First-principles data

| compound | symmetry | case | lab value | functional | remark | computed smallest valence-to-conduction band gap at the same k-point [eV] |
|---|---|---|---|---|---|---|
| gamma-copper(I) bromide | - | - | band gap 2.99 eV (zincblende) | HSEsol | - | 2.007 |
| Sb2Te3 | Pnma | +2% biaxial strain in the (100) plane | - | LDA | - | 0.396 |
| hafnium disulfide | - | atomically thin sheet | - | HSE06@PBE | - | 3.181 |
| θ-Al2O3 | C2/m | +2% uniaxial strain along [001] | unstrained Al2O3 (hR10, R-3c): band gap 8.7 eV (ceramic, >99% purity) | HSE06@PBE | - | 6.758 |
| Zr2LaNaO6 | Imm2 | +2% axial strain along [010] at fixed cross-section | - | WC | - | 3.863 |
| tin selenide | - | atomically thin sheet | - | PBE | - | 0.750 |
| Si2COS | Cc | -2.4% [010] uniaxial strain | - | PBE0@PBE | - | 4.727 |
| AlGaN2 | Pm | - | - | GLLB-SC | - | 4.019 |
| Cs6OBr4 | R-3c | +1.6% equibiaxial strain in (0001), other strain components zero | - | PBE | - | 1.832 |
| BaSiO3 | Amm2 | -2% biaxial strain in the (001) plane | - | PBE0@PBE | - | 6.256 |
| La4N2Te3 | Pnnm | - | - | HSE06 | - | 1.302 |
| silicon carbide | P3m1 | external pressure of 3 GPa | SiC (3C, F-43m) at ambient pressure: smallest direct gap 6.0 eV (298 K) | GFN1-xTB (tight binding) | - | 2.933 |
| tetragonal SrTiO3 | I4/mcm | +3% uniaxial strain along [001], other dimensions held | unstrained SrTiO3 (I4/mcm): band gap 3.2 eV (single crystal, 4.2 K, spectroscopic ellipsometry) | PBEsol | - | 1.910 |
| cadmium chloride | P-3m1 | - | CdCl2 (R-3m): band gap 6.4 eV (single crystal, near-normal-incidence reflectance) | TPSS | - | 3.887 |
| tetragonal hafnium oxide | - | - | HfO2 (monoclinic, P21/c): smallest direct gap 5.61 eV (powder, 300 K, diffuse reflectance) | GW (G0W0 from PBE) | - | 6.416 |
| PbGeSi2O8 | C2/m | - | - | HSE06@PBE | - | 3.115 |
| zinc metasilicate | Imm2 | - | - | HSE06 | - | 4.519 |
| Ge4N4OS | Cm | -3% equibiaxial strain in (001), other strain components zero | - | HSE06@PBE | - | 4.377 |
| AlInP2 | P3m1 | (11-20) in-plane biaxial strain of +1% | Al0.5In0.5P (alloy, F-43m): smallest direct gap 2.61 eV (film, 6e+17 carriers per cm³, p-type cladding layer in laser structure, photoreflectance) | PBEsol | - | 1.384 |
| AgO4I | I-42m | (001) in-plane biaxial strain of +2.4% | - | HSE06@PBE | - | 2.450 |
| InNbO4 | Cmmm | +2% biaxial strain in the (001) plane | - | MS2 | - | 2.286 |
| GaSc3N4 | R-3m | - | - | LDA (VWN) | - | 1.458 |
| lithium nitrate | R-3c | - | - | HSE06@PBE | - | 5.750 |
| cuprous oxide | Pn-3m | - | band gap 2.2 eV (direct) | HSE06 | - | 1.780 |
| Ge2SSe | Pmn21 | - | Ge2SSe (alloy, Pnma): smallest direct gap 1.38 eV (polarised absorption and photoreflectance) | GW (G0W0 from PBE) | - | 1.422 |
| MoWS3Se | - | atomically thin sheet, uniaxial strain ε_yy = +1.6%, y in-plane and ⊥ shortest lattice vector | - | LDA | - | 1.583 |
| Zr3HfS8 | C222 | - | - | PBE | - | 0.353 |
| Sn2GeSi5 | Cmm2 | - | - | PBEsol | doubtful: the gap is so narrow that the bands may be crossed or inverted | 0.137 |
| SnSi2Ge3 | Imm2 | - | - | LDA | - | 0.461 |
| Sn3HfO6 | P4/mmm | - | - | LDA | - | 1.779 |
| GeSe | - | sheet | - | PBEsol | - | 0.885 |
| Bi2Ba2LiNa | P-62m | - | - | HSE06@PBE | - | 1.004 |